Computed values

As measured, SrTiO3 (Pm-3m) has a volume of 11.91 Å³/atom (diffraction). We ran RPBE on cubic SrTiO3 and found that its mean atomic volume is 12.6 Å³/atom.
When CdZnO2(110) [No. 123] (6.8 Å film) is calculated with PBEsol, the average distance from each atom to its closest neighbor is 2.162 angstrom, the film thickness (nucleus to nucleus) is 4.739 angstrom and the shortest interatomic distance is 2.058 angstrom.
When HoN (Fm-3m) is measured, the saturation moment per atom is 4.6 μB (0 K). We ran AM05+U on rock salt HoN (remark: not the ground state) and found that its total magnetic moment per atom is 2.00 Bohr magnetons per atom.
When Ti substituting for Bi (site 1 of 2) in Bi2FeAlO6 [R3] (1 in 8) is calculated with PBEsol (remark: doubtful), the computed largest Eg near the Fermi energy is 0.788 eV and the computed occupied-unoccupied gap is 0.000 eV.
We ran LDA on a sheet of InGaSSe [P63mc] (2 layers) and found that its computed Eg^dir is 1.370 eV.
When a v_N (q = 0) center in Ba2N [No. 166] (36-atom cell) is calculated with PBEsol, the average outward displacement of the defect's nearest neighbors is 0.152 angstrom and the maximum displacement of a host atom from its unrelaxed position is 0.162 angstrom.
When hexagonal NbSi2(0001) (8.8 Å film) is calculated with LDA (remark: doubtful: it includes the strain energy of another functional's geometry), the surface energy per unit area is 2.58 J/m^2.
When Zn6S5Se [No. 156] is calculated with PBEsol, the unit-cell parameter a is 3.817 angstrom and the c is 18.75 angstrom.
When a v_Te (q = 0) center (site 3 of 3) in Zr2SeTe3 [No. 156] (24-atom cell, from the pure elements) is calculated with PET-OMAD-S (machine-learned potential) (remark: doubtful: it includes the strain energy of another functional's geometry), the E_form is 1.57 eV.
We ran PBE on a slab model of the (101) surface of CuO (about 10 Å thick, with Se for the outermost O) and found that its computed electronic band gap is 0.00 eV.
When Sn substituting for Si in diamond cubic Si [Fd-3m] (1 in 54) is calculated with PBEsol, the energy of substitution is 0.63 eV.
We ran PET-MAD-S 1.6+D3(BJ) (machine-learned potential) on AlGa3N4 [No. 8] and found that its enthalpy of formation is -0.97 eV per atom.